DFT results

Compound  Space group  System  Functional  Remark  Result  experiment
ReSSe  P$\bar{6}$m2, #187  -  PBE+D3(BJ)  -  crystallographic density D$_{x}$ 9.205 g/cc; average nearest-neighbor distance ⟨d$_{NN}$⟩ 2.452 Å; unit cell dimension a 3.149 Å; length of lattice vector c 24.98 Å; average Re-site bond length (6 nearest neighbors) 2.470 Å  -
Al$_{4}$Ni$_{3}$Pt  R3, #146  -  DFT (PBEsol)  without LO-TO splitting  highest-frequency Γ mode without LO–TO splitting 403 1/cm  -
Li3Al2  R-3m  +1.2% biaxial strain in the (11-20) plane  r2SCAN meta-GGA  -  (11$\bar{2}$0) out-of-plane strain -0.083 %  -
NiRb$_{2}$O$_{2}$  I4/mmm, #139  -  DFT (PBEsol)  -  mean atomic volume 22.1 Å³/atom  volume = 22.82 Å³/atom (diffraction)
ZrHfSi$_{2}$O$_{8}$  C222, #21  on the lattice of HfZrTi2O8  HSE06 hybrid DFT  -  calculated lowest direct bandgap 5.213 eV  -
InS  -  sheet, +0.8% uniaxial strain in its plane, at right angles to a shortest lattice vector  DFT (PBE)  -  electron effective mass m* 0.24 mₑ  -
HfSiC$_{2}$  Cm, #8  -  SevenNet-0 (machine-learned potential)  -  minimum optical phonon frequency ω$_{min}$ at the Γ point (imaginary modes negative) 40.61 1/cm  -
TaTiB$_{2}$  R$\bar{3}$m, #166  -  MACE-MPA-0 (machine-learned potential)  -  elastic modulus C$_{44}$ 180.5 GPa; isotropic Poisson ratio (VRH) 0.259; aggregate compressional wave velocity V$_{P}$ 6.904 km s⁻¹; isotropic aggregate V$_{S}$ 3.935 km s⁻¹; θ$_{D}$ from elastic constants 571.6 K  -
TaTiBa$_{2}$O$_{6}$  P4/mmm, #123  -2.25% biaxial strain in the (001) plane, other dimensions held  MACE-MPA-0 (machine-learned potential)  -  energy difference ΔE with respect to the unstrained lattice 18.36 meV atom⁻¹; mean biaxial stress (tension positive) -10.11 GPa  -
ZrTiS4  I-4m2  -  DFT-LDA  -  mean atomic volume 20.4 Å³/atom  -
Mo$_{6}$W  R$\bar{3}$, #148  -2% biaxial strain in the (0001) plane  EAM (force field)  -  energy difference ΔE with respect to the unstrained lattice 18.05 meV atom⁻¹; mean biaxial stress (tension positive) -9.276 GPa  -
zinc-blende GaN  F$\bar{4}$3m, #216  -  PBE+D3  without LO-TO splitting  highest-frequency Γ mode without LO–TO splitting 530 1/cm  highest zone-centre phonon = 552 cm⁻¹
Al$_{5}$Cu$_{3}$  Pm, #6  -  MACE-MPA-0 (machine-learned potential)  -  mean atomic volume 14.3 Å³/atom  -
Se  P3$_{1}$21, #152  -  PBEsol+D4  -  bulk modulus B 39 GPa  bulk modulus = 9.27 GPa (hexagonal, piston displacement)
SnGeSi$_{4}$N$_{8}$  Pm, #6  -  HSE06@PBE  -  calculated lowest direct bandgap 4.184 eV  -
InCuS$_{2}$  P3m1, #156  -  DFT (PBEsol)  -  calculated band-gap energy 0.00 eV  InCuS2 (chalcopyrite): band gap = 1.5 eV (direct, rounded value)
AlGa$_{5}$P$_{4}$As$_{2}$  Cm, #8  -  DFT (PBEsol)  -  mean atomic volume 21.0 Å³/atom  -
wurtzite ZnS  P63mc  -0.5% uniaxial strain along [0001]  MS2  -  energy difference ΔE with respect to the unstrained lattice 0.245 meV atom⁻¹; uniaxial stress σ (positive in tension) -0.627 GPa  -
Ta$_{2}$S$_{5}$  P2/m, #10  at 3 GPa  DFT (PBEsol)  -  electronic density of states near the Fermi level (within about 0.2 eV) 0.530 states/eV per atom; relative enthalpy ΔH vs. the Cmmm polymorph 0.180 meV atom⁻¹  -
half-Heusler MnNiSb  -  at 20 GPa  DFT (PBEsol)  -  unit cell dimension a 5.592 Å; crystallographic density D$_{x}$ 8.939 g/cc; average nearest-neighbor distance ⟨d$_{NN}$⟩ 2.422 Å; shortest Mn–X distance (X in the first shell) 2.422 Å; largest Mn–ligand distance in the first coordination shell 2.422 Å; (V − V$_{0}$)/V$_{0}$ -11.26 %  MnNiSb (C1_b half-Heusler, F-43m) at ambient pressure: density = 7530 kg/m³; MnNiSb (F-43m) at ambient pressure: a = 5.903 Å (bulk)
K2Fe4O7  P-31m  -  PBE+U  -  net magnetic moment μ 0.00 μB per atom  -
In$_{2}$GaY$_{2}$As  Amm2, #38  at 1 GPa  DFT-LDA  -  electronic density of states near the Fermi level (within about 0.2 eV) 0.365 states/eV per atom  -
AlSb  -  +1.5% biaxial strain in the (111) plane  r2SCAN meta-GGA  -  calculated lowest direct bandgap 1.748 eV  unstrained AlSb (zincblende, F-43m): smallest direct gap = 2.3 eV (0 K, at zone centre)
GeSiN2O  P21  +1.5% biaxial strain in the (100) plane, other dimensions held  revPBE+D3(BJ)-ATM  -  calculated band-gap energy 3.63 eV  -
Ba$_{2}$PSbS$_{6}$  Fm$\bar{3}$m, #225  -  MACE-MPA-0 (machine-learned potential)  -  formation energy per atom -0.86 eV per atom  -
TiN  -  -  DFT-LDA  -  bulk modulus B 319 GPa  bulk modulus = 325 GPa (cubic)
As2Pb2O7  Fd-3m  -  DFT (PBE)  -  mean atomic volume 13.0 Å³/atom  -
ordered GaSe$_{0.75}$S$_{0.25}$  -  free-standing 2D crystal  LAK  -  calculated band-gap energy 2.80 eV  -
WS$_{3}$  Pm$\bar{3}$m, #221  -  DFT-LDA  -  mean atomic volume 24.4 Å³/atom  -
SnHfO$_{4}$  P2$_{1}$/c, #14  +1% uniaxial strain along [001]  DFT (PBEsol)  -  largest Hf–ligand distance in the first coordination shell 2.082 Å; mean lateral strain ε$_{lat}$ -0.356 %  -
α-B  -  +3% uniaxial strain along [1-100]  DFT (PBEsol)  -  mean atomic volume 7.3 Å³/atom  unstrained B (R-3m): volume = 7.32 Å³/atom (diffraction)
WO3  P4/nmm  -1.5% biaxial strain in the (110) plane  DFT (PBE)  -  (110) out-of-plane strain 0.233 %  -